Compound; System; Functional; Calculated bandgap [eV]; measured
alpha-WP2; +3% [100] uniaxial strain, lateral dimensions fixed; HSE06 hybrid DFT; 0.00; unstrained WP2 (Cmc21): band gap 0 eV (a metal, no gap)